First-principles data

When BaPtAl4Si2 in P4/mmm is calculated with DFT (r2SCAN), the total magnetic moment per atom is 0.00 μB/atom. We ran DD-r2SCANH with spin-orbit coupling on Tl$_9$GaTi$_3$O$_{12}$ in P1, No. 1 and found that its calculated band gap E$_g$ is 2.84 eV. We ran r2SCAN+rVV10 on Ba$_4$Ti$_2$O$_7$(O$_2$) in Pmma, No. 51 and found that its E$_{form}$ is -3.13 eV per atom. We ran r2SCAN+rVV10 on KMoO$_3$ in Pm-3m, No. 221 and found that its E$_{form}$ is -2.29 eV per atom. When L-LiTa$_3$O$_8$ is calculated with hybrid DFT (HSE06), the V/N is 11.5 Å^3/atom. Experiment gives LiTa3O8 (C2/c) a volume of 11.41 Å³/atom (diffraction). We ran DFT (r2SCAN) on barium hexafluorogermanate (BaGeF$_6$) in R-3m, No. 166 and found that its K$_0$ is 60 GPa. We ran DFT (r2SCAN) on PaPtAl in F-43m, No. 216 and found that its total magnetic moment per atom is 0.00 μB/atom. We ran r2SCAN+rVV10 on the (110) surface of InSn2Te2I in Cmcm and found that its γ$_{surf}$ is 0.32 J m-2. We ran r2SCAN+rVV10 on Rb$_2$Ge$_2$Se$_5$ in Cm, No. 8 and found that its V/N is 34.0 Å^3/atom. We ran r2SCAN+rVV10 on Cs$_2$MgTe$_2$ in Ibam, No. 72 and found that its V/N is 44.2 Å^3/atom. When a (20-1)-oriented B-type lutetium oxide surface is calculated with DFT (r2SCAN), the IP is 6.51 eV. We ran r2SCAN+rVV10 on Ca$_2$CdF$_6$ in P-62m, No. 189 and found that its total magnetic moment per atom is 0.00 μB/atom. We ran DFT (PBEsol) on Rb$_2$MgAlGe$_2$ in P-4m2, No. 115 and found that its total magnetic moment per atom is 0.00 μB/atom. We ran DFT (r2SCAN) on K$_2$Ca$_4$Si$_8$O$_{21}$ in P-1, No. 2 and found that its V/N is 13.7 Å^3/atom. As measured, it has a volume of 13.75 Å³/atom (298 K, diffraction). When L12 CuAu$_3$ is calculated with DFT (r2SCAN), the E$_{form}$ is -0.02 eV per atom. Experimentally, CuAu3 (phase not stated) has a formation enthalpy of -16.1 kJ/mol (298 K). When FeNiSb$_6$ in Pn-3, No. 201 is calculated with DFT (r2SCAN), the shear modulus is 62 GPa and the Young's modulus (Y) is 151 GPa.